First-principles data

Formula; Space group; Case; experiment; Theory; Remark; Calculated band gap Eg [eV]
fcc calcium metal; Fm-3m, no. 225; P = 8 GPa; Ca (Fm-3m) at ambient pressure: band gap = 0 eV (a metal, no gap); vdW-DF-cx; -; 0.00
CrBr2 (chromous bromide); C2/m, no. 12; P = 3 GPa; -; PBEsol0; not the ground state; 3.03
ordered Sr0.5Ca0.5H2; Pmn21, no. 31; fixed BaCaH4 cell; -; HSE06@PBE; -; 4.07
PbCoH3; Cmcm, no. 63; P = 4 GPa; -; r²SCAN; -; 0.00
Pd3PtSi4; R3, no. 146; -; -; AM05; -; 0.00
K3TeF; Pm-3m, no. 221; (001) plane strained biaxially by +2.4%; -; HSE06@PBE; -; 3.12
SnBrI; -; ultrathin sheet, fixed PbBrI cell; -; HSEsol; -; 2.75
3R-MoSe2; R3m; -3% biaxial strain in the (0001) plane, other dimensions held; MoSe2 (3-layer polytype, R3m): optical gap = 1.51 eV (nanostructure, 2 layers, photoluminescence); GW (G0W0 from PBE); -; 1.04
Zr2MoRh3; R-3m; -; -; GGA-PBEsol; -; 0.00
NaCrO2 (sodium chromium oxide); C2/m, no. 12; -; -; HSE06; -; 4.59
ordered In0.5Ga0.5Se; R3m, no. 160; -; -; r2SCAN+D3(BJ); -; 0.75
InAlGa2O6; R3, no. 146; -; -; HSE06@PBE; -; 4.01
Pt2LaKSb2; Pmm2, no. 25; (001) plane strained biaxially by -0.5%; -; GGA-PBE; -; 0.00
Na3AsSe3; P213, no. 198; -; -; HSE03; -; 2.68
PtTiSi; Pnma, no. 62; (001) biaxial strain, ε∥ = -4.5%, ε⊥ = 0; -; GGA-PBE; -; 0.00
HgTe (mercury(II) telluride); P3221, no. 154; -; HgTe (zincblende, F-43m): band gap = 0.0 eV (298 K, zero-gap, direct); GW (G0W0 from PBE); -; 1.13